First-principles data

compound & symmetry & method & result & measured \\
\hline
tetragonal LaAgZnGa₂ & I4̄m2 & r²SCAN & density 7.384 g/cm³; mean distance to the nearest neighbour 2.701 Å; lattice constant a 4.373 Å; lattice constant c 10.62 Å; mean distance from the Ag site to its 4 nearest neighbours 2.604 Å & - \\
Cu2As & Fm-3m & MACE-MPA-0 (machine-learned potential) & volume 15.7 Å³/atom & Cu2As (P4/nmm): volume 14.21 Å³/atom (diffraction) \\